RbKAlF₅ [Pmmm, orthorhombic], under +4.5% shear between [010] and [100]
functional: HSE06 hybrid DFT
calculated direct gap Eg,dir: 8.505 eV

zinc blende ZnTe, (001) in-plane biaxial strain of -1%
functional: HSE06 hybrid DFT
calculated direct gap Eg,dir: 2.269 eV
observed: unstrained ZnTe (cubic, F-43m): band gap 2.25 eV (300 K)

Al₇NAs₆ [R3, rhombohedral]
functional: GW (G0W0@r2SCAN)
calculated direct gap Eg,dir: 2.368 eV

CdSiO3 [R-3]
functional: PBE0
calculated direct gap Eg,dir: 5.056 eV
observed: CdSiO3 (P21/c): band gap 5.1 eV (powder, 10 K, synchrotron UV-VUV luminescence excitation edge)

KCl₂ [I4/mmm, tetragonal]
functional: RS-DDH+SOC
calculated direct gap Eg,dir: 5.077 eV

KSnFI₂ [P2₁/m, monoclinic], (001)-plane biaxial strain: +3%, cell clamped out of plane
functional: MS-PBEl
calculated direct gap Eg,dir: 2.768 eV

SrSn2Te3 [P-3m1]
functional: WC
calculated direct gap Eg,dir: 0.634 eV

Sc3Se2SF3 [R32]
functional: r2SCAN meta-GGA
calculated direct gap Eg,dir: 1.397 eV

AgAu₂TeSe₃I [Cm, monoclinic]
functional: RS-DDH
calculated direct gap Eg,dir: 1.446 eV

Hg₂Zn₄TeSSe₄ [C2, monoclinic], under +2.4% shear between [100] and [010]
functional: HSE06 hybrid DFT
calculated direct gap Eg,dir: 1.258 eV
strain energy per atom: 1.500 meV per atom
stress in shear: 0.786 GPa

MgZn2O3 [I-4m2], at 5 GPa
functional: rMGGAC
calculated direct gap Eg,dir: 2.087 eV
observed: MgZn2O3 (alloy, P63mc): band gap 3.99 eV (film, optical transmission)

Cr₂S₃Se [P3m1, trigonal], at 2 GPa
functional: LDA+U
calculated direct gap Eg,dir: 0.669 eV

CsCaSb [P4/nmm, tetragonal], with the lattice vectors of CsSrSb
functional: DFT-LDA
calculated direct gap Eg,dir: 1.594 eV

GaPS₂TeSe [P1, triclinic]
functional: SCAN+rVV10
calculated direct gap Eg,dir: 1.941 eV

NbIrSi [F4̄3m, cubic]
functional: PBE0+SOC
calculated direct gap Eg,dir: 2.288 eV
G_Hill: 100.5 GPa
VRH Young's modulus: 262.7 GPa
second-order elastic constant C11: 331.3 GPa
second-order elastic constant C12: 175.3 GPa
second-order elastic constant C44: 119.0 GPa

Ca3AlAsO3 [P63/mmc]
functional: HSE06 hybrid DFT
calculated direct gap Eg,dir: 1.629 eV

RbH₂I [Pmmn, orthorhombic]
functional: rVV10
calculated direct gap Eg,dir: 4.287 eV

Al₆PAs₂Sb₃ [P3m1, trigonal], (0001) in-plane biaxial strain of -1.5%
functional: HSE06 hybrid DFT
calculated direct gap Eg,dir: 1.069 eV

SrPb₅Te₆ [C2/m, monoclinic]
functional: rev-vdW-DF2
calculated direct gap Eg,dir: 1.077 eV

BaV₂PdO₈ [P3̄, trigonal], (112̄0) in-plane biaxial strain of +2%
functional: DD-RSH-CAM
calculated direct gap Eg,dir: 4.505 eV

Ga3AlAs2Sb2 [Pmm2]
functional: M06
calculated direct gap Eg,dir: 1.465 eV

SnGe₂Si₅ [P4̄2m, tetragonal]
functional: HSE06 hybrid DFT
calculated direct gap Eg,dir: 0.725 eV

α-germanium nitride, -2.4% axial strain in the [112̄0] direction
functional: HSE06 hybrid DFT
calculated direct gap Eg,dir: 4.009 eV

CdZn₂Se₃ [P3m1, trigonal], at 1.5 GPa
functional: HISS
calculated direct gap Eg,dir: 2.343 eV

K₂TiCl₂I₄ [C2/m, monoclinic], with the lattice vectors of K₂HfCl₂I₄
functional: evGW@r2SCAN
calculated direct gap Eg,dir: 3.980 eV

B₂BrI₅ [Pm, monoclinic], at 2 GPa
functional: HSE06+D3
calculated direct gap Eg,dir: 3.489 eV

MgBi₂Te₄ [R3̄m, rhombohedral]
functional: HSE06+D3(BJ)
calculated direct gap Eg,dir: 0.971 eV
directionally averaged hole effective mass (harmonic mean): 0.170 m_e
G_Hill: 26.47 GPa
VRH Young's modulus: 66.37 GPa
second-order elastic constant C11: 85.69 GPa
second-order elastic constant C12: 25.77 GPa

K₂ThCu₂S₄ [C2/m, monoclinic], (100)-plane biaxial strain: +1.5%, cell clamped out of plane
functional: HSE06 hybrid DFT
calculated direct gap Eg,dir: 2.087 eV
observed: unstrained K2ThCu2S4 (C2/m): band gap 2.17 eV (optical measurement)

Na₂CsNbO₄ [I4̄2m, tetragonal], (001) in-plane biaxial strain of -1%
functional: vdW-DF3-opt2
calculated direct gap Eg,dir: 3.861 eV

B8 magnesium telluride, under +1.5% shear between [11̄00] and [112̄0]
functional: HSE06 hybrid DFT
calculated direct gap Eg,dir: 2.700 eV
observed: unstrained MgTe (F-43m): band gap 3.6 eV

GeSi4C5 [Imm2], on the lattice of SnSi4C5
functional: GFN1-xTB (tight binding)
calculated direct gap Eg,dir: 2.167 eV

Ba₂Ta₂O₇ [Imma, orthorhombic], under +2.4% shear between [001] and [010]
functional: GW (G0W0@HSE06)
calculated direct gap Eg,dir: 5.180 eV